Computed values

Compound, Symmetry, measured, Theory, Volume per atom [Å3/atom]
TaCuO2F2, Cmcm, -, r²SCAN+rVV10, 12.7
PrPdIn, P-62m, -, r²SCAN+rVV10, 23.2
LaDyAl4 intermetallic, F-43m, -, DFT-r2SCAN, 21.2
AcCl3, P63/m, volume = 28.74 Å³/atom (diffraction), r²SCAN+rVV10, 28.6
holmium lutetium niobium carbide HoLuNb2C4, Imma, -, DFT-r2SCAN, 12.8
SiS2-type BeCl2, -, volume = 22.58 Å³/atom (diffraction), r²SCAN+rVV10, 21.7
TaMo, Pm-3m, -, DFT-r2SCAN, 16.6
Mo2SBr2, Cmcm, -, r²SCAN+rVV10, 23.0
magnesium beryllium bromide Mg2BeBr6, P-31m, -, rev-vdW-DF2, 25.1
barium strontium magnesium selenide BaSrMg2Se4, Cm, -, r²SCAN+rVV10, 28.1
K3Nb3MoO12, R3m, -, DFT-r2SCAN, 13.3
copper manganese indium selenide CuMnInSe2, Cm, -, DFT-r2SCAN, 22.7
sodium platinum antimonide NaPtSb, P63mc, -, r²SCAN+rVV10, 19.7
zirconium niobium sulfide ZrNbS6, Pm, -, DFT-r2SCAN, 20.7
magnesium zirconium nitride MgZrN2, R-3m, -, DFT-PBEsol, 11.3
PbGeO3, Pm-3m, "PbGeO3 (R-3): volume = 17.08 Å³/atom (293 K, diffraction)", DFT-HSE06, 11.3